Compound, Space group, System, Theory, Remark, Result, measured
silicon(IV) oxide, "C2/c, monoclinic", -3% uniaxial strain along [001], GGA-PBE, doubtful, hole conductivity effective mass (directional harmonic mean) 2.323 mₑ, -
HfSSi, "P4/nmm, tetragonal", -, GGA-PBEsol, -, lattice constant a 3.502 Å; c 7.919 Å; calculated density 8.163 g/cm3; average nearest-neighbor distance 2.578 Å, "a = 3.52, c = 8 Å (tetragonal PbFCl type)"
zinc-blende GeSn, -, -1% uniaxial strain along [111], GFN1-xTB (tight binding), -, volume 28 Å3/atom, -
GeHfSi₃Ti, "C2, monoclinic", +2.4% biaxial strain in the (001) plane, GGA-PBEsol, -, DOS near EF (about ±0.2 eV) 0.347 states/eV per atom, -
GaIn₂Lu, "P4/mmm, tetragonal", -0.8% uniaxial strain along [100], RPBE, -, DOS near EF (about ±0.2 eV) 0.406 states/eV per atom; Fermi velocity averaged over the Fermi surface 7.612 10⁵ m/s; uniaxial tensile stress (negative in compression) -0.495 GPa, -
rock-salt TlCl, Fm-3m, -, GGA-PBE, -, formation energy from the elements -1.0 eV per atom, TlCl (Pm-3m): formation enthalpy = -204.1 kJ/mol (298 K)
Ca₂O₆SnZr, "Fm3̄m, cubic", at 10 GPa, rigid-ion Morse (force field), without LO-TO splitting, ω_max(Γ) 1082 1/cm, -
P₂Se₃Ti₃, "P6̄2m, hexagonal", -, PET-OMAD-S (machine-learned potential), -, min. optical phonon freq. at Γ (imag. as negative) -51.22 1/cm, -
Al₃GaN₆Sc₂, "Cm, monoclinic", -, GGA-PBEsol, -, calculated electronic band gap 1.5 eV, -
AlAs₃Ga₃N, "Pm, monoclinic", -, MS2, -, calculated electronic band gap 0.0 eV, -
Co₃Ta, "R3̄m, rhombohedral", +2.4% biaxial strain in the (0001) plane, GGA-PBEsol, -, lattice constant a 5.212 Å; c 18.22 Å; calculated density 12.48 g/cm3; average nearest-neighbor distance 2.476 Å; shortest Ta nearest-neighbour distance 2.538 Å; maximum distance from Ta to its first-shell neighbors 2.609 Å, "unstrained Co3Ta (α, Cu3Au type, Pm-3m): density = 12.25 g/cm³ (X-ray density, metastable phase, X-ray diffraction); unstrained Co3Ta (R-3m): a = 5.186, c = 18.87 Å (diffraction)"
IrPtSi₂, "Pmm2, orthorhombic", -, PET-OMat-S (machine-learned potential), -, min. optical phonon freq. at Γ (imag. as negative) 95.23 1/cm, -
cubic tin monotelluride, -, +3% biaxial strain in the (001) plane, GGA-PBE, -, E_strained − E_unstrained 20.12 meV/atom; mean in-plane normal stress in the tension-positive convention 2.989 GPa, -
Bi₂O₆Zn, "P4₂/mnm, tetragonal", +2% biaxial strain in the (001) plane, GGA-PBE, -, out-of-plane strain normal to (001) -1.444 %, -
SnSi4C5, Imm2, -1.5% biaxial strain in the (001) plane, PET-OMAD-S (machine-learned potential), -, E_strained − E_unstrained 5.824 meV/atom; mean in-plane normal stress in the tension-positive convention -5.614 GPa, -
Br₂GeI₂Sn, "R3m, rhombohedral", -, DFT-LDA, -, formation energy from the elements -1.0 eV per atom, -
IrMg₃, "P6₃/mmc, hexagonal", +3% biaxial strain in the (0001) plane, r²SCAN, -, DOS near EF (about ±0.2 eV) 0.344 states/eV per atom, -
C5SnN8, I-4, -, PBE0@PBE, -, calculated min. direct gap 2.922 eV, -
CdHgTe₂, "P3m1, trigonal", "+2% biaxial strain in the (0001) plane, other dimensions held", TPSS, -, E_strained − E_unstrained 6.985 meV/atom; mean in-plane normal stress in the tension-positive convention 1.475 GPa, -
Hf₂Te₆Ti, "P3̄m1, trigonal", -, r²SCAN, -, DOS near EF (about ±0.2 eV) 0.291 states/eV per atom, -
Ge₃Si, "P4̄m2, tetragonal", -, GGA-PBE, -, lattice constant a 4.021 Å; c 5.684 Å; calculated density 4.445 g/cm3; average nearest-neighbor distance 2.452 Å, -
Br₄CoNi, -, "two-dimensional (2D) nanosheet, +1.5% biaxial strain in its plane", GGA-PBE, -, electron affinity χ 5.6 eV, -
AlGaRu₂, "Fm3̄m, cubic", -, GGA-PBEsol, -, volume 13 Å3/atom, -
MoSe₂Te₂W, "P6̄m2, hexagonal", +1.2% biaxial strain in the (0001) plane, PBE+D3(BJ), -, lattice constant a 3.416 Å; c 13.19 Å; calculated density 8.636 g/cm3; average nearest-neighbor distance 2.631 Å; shortest Se nearest-neighbour distance 2.563 Å; maximum distance from Se to its first-shell neighbors 2.563 Å, -
GeO₈Si₃, "P3, trigonal", +1% biaxial strain in the (10-10) plane, rigid-ion Morse (force field), -, E_strained − E_unstrained 2.045 meV/atom; mean in-plane normal stress in the tension-positive convention 1.846 GPa, -
CaCu5-type Cu₅La, -, -, GGA-PBE, doubtful: it includes the strain energy of another functional's geometry, formation energy from the elements -0.1 eV per atom, formation enthalpy = -75.7 kJ/mol (298 K)
trigonal dititanium carbide, "R3̄m, rhombohedral", -1.5% biaxial strain in the (10-10) plane, SCAN, -, DOS near EF (about ±0.2 eV) 0.577 states/eV per atom; Fermi velocity averaged over the Fermi surface 3.181 10⁵ m/s, -
CrFNa₂O₂, "P3̄m1, trigonal", -, r²SCAN, -, maximum spin magnetic moment on a single atom 2.930 μ_B, -
CNTiV, "P4/mmm, tetragonal", -2% uniaxial strain along [001], PW91, -, DOS near EF (about ±0.2 eV) 0.527 states/eV per atom; Fermi velocity averaged over the Fermi surface 4.947 10⁵ m/s, -
hafnium zirconate, "P4̄m2, tetragonal", at 2 GPa, HSE06@PBE, -, calculated electronic band gap 6.3 eV, -
L12 MnNi₃, -, -, GGA-PBE, -, min. optical phonon freq. at Γ (imag. as negative) 207.7 1/cm, -
AlB₂GaN₄, "Cm, monoclinic", +1.5% uniaxial strain along [001], MACE-MPA-0 (machine-learned potential), -, E_strained − E_unstrained 2.221 meV/atom; uniaxial tensile stress (negative in compression) 5.676 GPa, -